Computed values

[PBEsol] CaCl2-type CaBr2 (space group Pnnm): lattice constant a = 6.496 Å, lattice constant b = 6.842 Å, lattice constant c = 4.295 Å [measured: a = 6.584, b = 6.871, c = 4.342 Å (diffraction, on the paper's own axes)]
[PBE0] monoclinic ZnAs2: lattice constant a = 9.308 Å, lattice constant b = 7.736 Å, lattice constant c = 8.050 Å, cell angle β = 102.49 degrees [measured: a = 9.287, b = 7.691, c = 8.01 Å (X-ray diffraction, on the paper's own axes)]
[PBEsol] Ba2YTaO6 (space group Fm-3m): lattice constant a = 8.412 Å [measured: a = 8.42 Å (laboratory powder X-ray diffraction)]
[vdW-DF2] Lu5Si3 (space group P63/mcm): lattice constant a = 8.326 Å, lattice constant c = 6.289 Å [measured: a = 8.241 Å (Mn5Si3 type)]
[optB88-vdW] cubic TmZn (space group Pm-3m): lattice constant a = 3.500 Å [measured: a = 3.516 Å (CsCl type, 298 K)]
[OFR2] marcasite-type RuAs2: lattice constant a = 5.421 Å, lattice constant b = 6.180 Å, lattice constant c = 2.984 Å [measured: a = 5.428, b = 6.183, c = 2.969 Å (diffraction, on the paper's own axes)]
[revPBE+D3] hexagonal Tl (space group P6_3/mmc): lattice constant a = 3.496 Å, lattice constant c = 5.559 Å [measured: a = 3.45, c = 5.514 Å (hexagonal)]
[PBEsol] rhombohedral CsGeCl3 (space group R3m): lattice constant a = 7.504 Å, lattice constant c = 9.207 Å